{"formula": "PbWO4", "sg": "I41/amd", "case": "compare: structure", "measured": "PbWO4 (I41/a): optical gap 3.8 eV (Urbach fit of room-temperature absorption edge)", "xc": "DFT-PBE", "band gap in PBE [eV]": 3.78}
{"formula": "Bi11Sb", "sg": "P3m1", "xc": "r2SCAN+D4", "formation energy [eV/atom]": 0.0}
{"formula": "FeB2O3F2", "sg": "Cm", "xc": "r2SCAN+U", "density [g/cm³]": 3.37, "energy above competing phases [meV/atom]": 16}
{"formula": "KSrAs", "sg": "P-62m", "xc": "DFT (r2SCAN)", "formation energy [eV/atom]": -0.8}
{"formula": "ScCl3", "sg": "R-3", "measured": "density 2.4 g/cm³ (298 K), cohesive energy 4.45 eV per atom (heats of formation)", "xc": "r2SCAN+rVV10", "density [g/cm³]": 2.46, "cohesive energy [eV/atom]": 4.55}
{"formula": "monoclinic LiVO3", "sg": "C2/c", "measured": "band gap 3.1 eV (powder, 295 K, diffuse reflectance)", "xc": "G₀W₀@r2SCAN", "least direct gap by G0W0 from r2SCAN [eV]": 5.58, "excess of the least direct gap over the band gap by G0W0 from r2SCAN [eV]": 0.11}
{"formula": "ErSCl", "sg": "Pmmn", "xc": "DFT-PBE", "formation energy [eV/atom]": -2.2}
{"formula": "WMn4SiB2", "sg": "I4/mcm", "xc": "DFT (r2SCAN)", "density [g/cm³]": 8.35, "energy above competing phases [meV/atom]": 121, "cohesive energy [eV/atom]": 5.00, "states at Fermi level [per eV per atom]": 0.43}
{"formula": "CuAlO2", "sg": "R-3m", "xc": "PET-OMAD", "rise of pressure for each kelvin at fixed volume and 300 K by a learned potential [MPa/K]": 3.51}
{"formula": "BiNi9TeS8", "sg": "P4/mmm", "xc": "PBEsol+DMFT at 600 K with a fixed double counting", "magnetic ions' share of the states at the poorer edge of the gap by DMFT, taken as 0 if there is no gap or a wide band sets it [%]": 0.0}
{"formula": "NaAuH2", "sg": "R-3m", "xc": "DFT (r2SCAN)", "bulk modulus [GPa]": 23}
{"formula": "AsF3", "sg": "P31c", "xc": "r2SCAN+D4", "density [g/cm³]": 3.10, "energy above competing phases [meV/atom]": 20}
{"formula": "RbPd3AsTe3", "sg": "R3m", "xc": "r2SCAN+rVV10", "formation energy [eV/atom]": -0.4}
{"formula": "Pd2SBr2", "sg": "I41/amd", "xc": "r2SCAN+rVV10", "formation energy [eV/atom]": -0.4}
{"formula": "KCaF3", "sg": "R-3c", "xc": "r2SCAN0", "net magnetic moment [μB/atom]": 0.0}
{"formula": "Li2CaBeN2", "sg": "P21/c", "xc": "r2SCANh", "calculated band gap [eV]": 1.9}
{"formula": "BeZrN2", "sg": "Cmcm", "xc": "DFT (r2SCAN)", "net magnetic moment [μB/atom]": 0.0}
{"formula": "Zr3O4", "sg": "I-43d", "xc": "DFT-PBE", "density [g/cm³]": 7.21, "energy above competing phases [meV/atom]": 471, "cohesive energy [eV/atom]": 6.95, "states at Fermi level [per eV per atom]": 0.42}
{"formula": "CeMg8C", "sg": "P4/nmm", "xc": "DFT (r2SCAN)", "density [g/cm³]": 2.65, "energy above competing phases [meV/atom]": 46, "cohesive energy [eV/atom]": 2.56, "states at Fermi level [per eV per atom]": 0.42}
{"formula": "Sr2ThP2", "sg": "R-3m", "xc": "r2SCAN+rVV10", "volume [Å³/atom]": 33}
{"formula": "Li2Pt3S4", "sg": "P21/c", "xc": "r2SCAN+rVV10", "volume [Å³/atom]": 16}
{"formula": "ZnSO4", "sg": "P-1", "xc": "DD-r2SCANH with spin-orbit coupling", "calculated band gap [eV]": 10.7}
{"formula": "KLuHf2O6", "sg": "P-3m1", "xc": "DFT-PBE", "density [g/cm³]": 8.38, "energy above competing phases [meV/atom]": 120, "cohesive energy [eV/atom]": 6.75}
{"formula": "CaFe2SiO6", "sg": "Cc", "xc": "r2SCAN+U", "formation energy [eV/atom]": -2.5}
{"formula": "MgFe2F6", "sg": "Cmmm", "xc": "r2SCAN+U", "calculated band gap [eV]": 2.9}
{"formula": "Zr2N2Se", "sg": "P63/mmc", "xc": "DFT (r2SCAN)", "calculated least direct gap [eV]": 1.86}
{"formula": "Be3Ga2B2S9", "sg": "P1", "xc": "hybrid DFT (HSE06)", "calculated band gap [eV]": 3.5}
{"formula": "NeTl2Ca3O4", "sg": "P-3m1", "xc": "r2SCAN+rVV10", "calculated band gap [eV]": 2.2}
{"formula": "Ba2ZrO3(O2)", "sg": "Cm", "xc": "hybrid DFT (HSE06)", "volume [Å³/atom]": 17}
{"formula": "KCaBi", "sg": "P4/nmm", "xc": "vdW-DF-cx", "net magnetic moment [μB/atom]": 0.0}
{"formula": "SrLu2ZnO5", "sg": "I4/mcm", "xc": "DFT (r2SCAN)", "net magnetic moment [μB/atom]": 0.0}
{"formula": "perovskite RbMnF3", "sg": "Pm-3m", "xc": "DFT-PBE", "largest atomic moment [μB]": 4.17, "magnetisation [T]": 0.00, "lead of parallel spins over the best other order [meV per magnetic atom]": -64}